Formula; Symmetry; Theory; D(E) averaged from about 0.2 eV below to about 0.2 eV above EF [states/eV per atom]; Tm [K]; expt.
CaZn₂; Imma, No. 74; DFT (PBEsol); 0.525; 971.9; melting point = 977 K